{"compound": "Rb2Ca2Cl5Br", "space_group": "Cmmm", "system": "on the lattice of Cs2Ca2Cl5Br", "method": "GGA-PBEsol", "theoretical E_g [eV]": 4.59}
{"compound": "trigonal Sn2CuAu", "space_group": "P-3m1, No. 164", "system": "-2.4% uniaxial strain along [0001]", "method": "PET-OMAD-S (machine-learned potential)", "V/N [Å³/atom]": 20.1}
{"compound": "tetragonal ZrAl2SrO6", "space_group": "I-42m, No. 121", "system": "on the lattice of BaAl2ZrO6", "method": "rSCAN", "hole conductivity effective mass (directional harmonic mean) [m0]": 1.056}
{"compound": "orthorhombic VBiSe4", "space_group": "Cmmm, No. 65", "method": "GGA-PBEsol", "cell parameter a [Å]": 8.735, "unit cell dimension b [Å]": 8.847, "lattice constant c [Å]": 4.002, "D_calc [g cm⁻³]": 6.182, "mean nearest-neighbour distance [Å]": 2.512}
{"compound": "CuGeAs", "space_group": "F-43m", "method": "GGA-PBE", "remark": "without LO-TO splitting", "highest-frequency Γ mode without LO–TO splitting [cm^-1]": 145}
{"compound": "Ga4Al2N3As3", "space_group": "P3m1", "method": "DFT-LDA", "electronic density of states near the Fermi level (within about 0.4 eV) [states/eV per atom]": 0.088}
{"compound": "monoclinic Ni2PtFe2", "space_group": "Cm, No. 8", "system": "+3% biaxial strain in the (001) plane", "method": "GGA-PBEsol", "maximum first-shell Ni–neighbour separation r_max [Å]": 2.735, "(001) out-of-plane strain [%]": -3.897}
{"compound": "tetragonal Mn2SmSi2", "space_group": "I4/mmm, No. 139", "system": "-3% biaxial strain in the (001) plane, other dimensions held", "method": "r²SCAN", "net magnetization [μB per atom]": 1.94}
{"compound": "hexagonal ZnCu3NiCo3", "space_group": "P-6m2, No. 187", "system": "at 2 GPa", "method": "GGA-PBEsol", "volumetric strain [%]": -1.007}
{"compound": "rhombohedral GaInSc2O6", "space_group": "R3, No. 146", "method": "DFT-LDA", "V/N [Å³/atom]": 11.1}
{"compound": "Ti2Ru4RhAl3", "space_group": "P4mm", "system": "-2.25% biaxial strain in the (110) plane", "method": "SCAN", "electronic density of states near the Fermi level (within about 0.2 eV) [states/eV per atom]": 0.449}
{"compound": "trigonal Mo2S3Se", "space_group": "P3m1, No. 156", "system": "+1.2% uniaxial strain along [1-100]", "method": "PBE+D3(BJ)", "cell parameter a [Å]": 3.206, "lattice constant c [Å]": 12.21, "D_calc [g cm⁻³]": 5.650, "mean nearest-neighbour distance [Å]": 2.421, "shortest S nearest-neighbour distance [Å]": 2.397, "maximum first-shell S–neighbour separation r_max [Å]": 2.417}
{"compound": "HfW2Ti5C8", "space_group": "C2/m", "method": "GGA-PBE", "remark": "without LO-TO splitting", "highest-frequency Γ mode without LO–TO splitting [cm^-1]": 726}
{"compound": "trigonal ScInN2", "space_group": "P3m1, No. 156", "system": "+2% biaxial strain in the (0001) plane", "method": "GLLB-SC", "hole conductivity effective mass (directional harmonic mean) [m0]": 1.352}
{"compound": "trigonal AlGaN2", "space_group": "P3m1, No. 156", "method": "GGA-PBE", "D_calc [g cm⁻³]": 4.623, "mean nearest-neighbour distance [Å]": 1.922, "cell parameter a [Å]": 3.172, "lattice constant c [Å]": 5.143, "mean bond length between the Ga site and its 4 nearest neighbours [Å]": 1.959}
{"compound": "Si4C3Ge", "space_group": "Amm2", "system": "-1% uniaxial strain along [001]", "method": "PET-OMat-S (machine-learned potential)", "V/N [Å³/atom]": 12.8}
{"compound": "CoNi2Al6", "space_group": "P-3m1", "method": "TPSS", "remark": "doubtful: it includes the strain energy of another functional's geometry", "formation energy from the elements [eV per atom]": -0.32}
{"compound": "Ti2Si3C5", "space_group": "P3m1", "system": "at 10 GPa", "method": "GGA-PBEsol", "remark": "doubtful", "mean electronic dielectric constant ε_∞": 11.79, "n_avg (long-wavelength limit, mean over directions)": 3.434}
{"compound": "tetragonal GaScN2", "space_group": "P4/mmm, No. 123", "method": "DFT-LDA", "V/N [Å³/atom]": 10.3}
{"compound": "trigonal GeSiO4", "space_group": "P-3m1, No. 164", "method": "GGA-PBE", "formation energy from the elements [eV per atom]": -2.11}
{"compound": "orthorhombic CuScKO3", "space_group": "Imm2, No. 44", "method": "GGA-PBEsol", "V/N [Å³/atom]": 12.1}
{"compound": "monoclinic Ni2CoB3", "space_group": "C2/m, No. 12", "method": "r²SCAN", "electronic density of states near the Fermi level (within about 0.4 eV) [states/eV per atom]": 0.341, "energy relative to the Amm2 ordering [meV atom⁻¹]": -2.426}
{"compound": "Cs2Sn2BrCl5", "space_group": "I4/mmm", "method": "SevenNet-0 (machine-learned potential)", "Hill shear modulus [GPa]": 6.72, "modulus of elasticity (Hill average) [GPa]": 18.19, "stiffness matrix element C11 [GPa]": 30.16, "stiffness matrix element C12 [GPa]": 21.40, "stiffness matrix element C13 [GPa]": 10.58, "stiffness matrix element C33 [GPa]": 39.28}
{"compound": "trigonal HgAs2O6", "space_group": "P-31m, No. 162", "method": "GGA-PBEsol", "V/N [Å³/atom]": 11.6, "lab value": "volume = 11.28 Å³/atom (293 K, diffraction)"}
{"compound": "SrCaZr2O6", "space_group": "P4/mmm", "method": "MACE-MPA-0 (machine-learned potential)", "V/N [Å³/atom]": 14.6}
{"compound": "monoclinic TiHfSr2O6", "space_group": "C2/m, No. 12", "method": "GGA-PBEsol", "V/N [Å³/atom]": 12.6}
{"compound": "hexagonal Ni6Si2Ge", "space_group": "P-6, No. 174", "method": "GGA-PBEsol", "D_calc [g cm⁻³]": 8.066, "mean nearest-neighbour distance [Å]": 2.324, "shortest Ni nearest-neighbour distance [Å]": 2.281}
{"compound": "monoclinic Al2Sc5P7", "space_group": "C2/m, No. 12", "system": "-1% biaxial strain in the (010) plane", "method": "r²SCAN", "maximum first-shell P–neighbour separation r_max [Å]": 2.655, "(010) out-of-plane strain [%]": 0.437}
{"compound": "CdHgZn2Se4", "space_group": "P3m1", "system": "+1% biaxial strain in the (0001) plane", "method": "GGA-PBEsol", "V/N [Å³/atom]": 25.7}
{"compound": "KLaTi2O6", "space_group": "Pmm2", "system": "+3.6% shear strain between [001] and [010]", "method": "GGA-PBE", "average electron effective mass [m0]": 0.59}
{"compound": "tetragonal HfZr4C2N3", "space_group": "I4/mmm, No. 139", "method": "SevenNet-0 (machine-learned potential)", "lowest Γ-point phonon frequency excluding acoustic modes (imaginary reported as negative) [cm^-1]": 79.76}
{"compound": "cuprite cuprous oxide", "system": "+1.2% biaxial strain in the (001) plane", "method": "PBEsol+D3(BJ)", "hole conductivity effective mass (directional harmonic mean) [m0]": 0.352, "E_strain [meV atom⁻¹]": 0.058, "mean in-plane stress σ_∥ (positive = tensile) [GPa]": -0.054, "lab value": "unstrained Cu2O (Pn-3m): hole mass = 0.58 m_e (cyclotron resonance)"}